crystal  symmetry  system  method  atomic volume [Å³ per atom]  measured
CuAs2PtO6  R3  -  DFT-PBEsol  12.7  -
orthorhombic Sr2Cs4Cl4IBr3  No. 38  -  DFT-PBEsol  40.8  -
cubic CO2  No. 225  -  DFT-PBEsol  7.2  CO2 (Pa-3): volume = 14.82 Å³/atom (150 K, diffraction)
tetragonal Mo2NbTa3  No. 139  ε_biax = +1% in the (001) plane  SG4  16.9  -
trigonal Bi4In2CuAu  No. 156  ε_biax = -1% in the (0001) plane  DFT-r2SCAN  27.3  -
Ni2In-type SrF2  P63/mmc  at 6 GPa  PET-OMat-S (machine-learned potential)  13.5  SrF2 (Fm-3m) at ambient pressure: volume = 15.54 Å³/atom (diffraction)
Hg2Cd6S7Se  P3m1  -  Stillinger-Weber (force field)  25.3  -
orthorhombic TiAu2K2Te4  No. 21  -  DFT-HSE06  31.4  -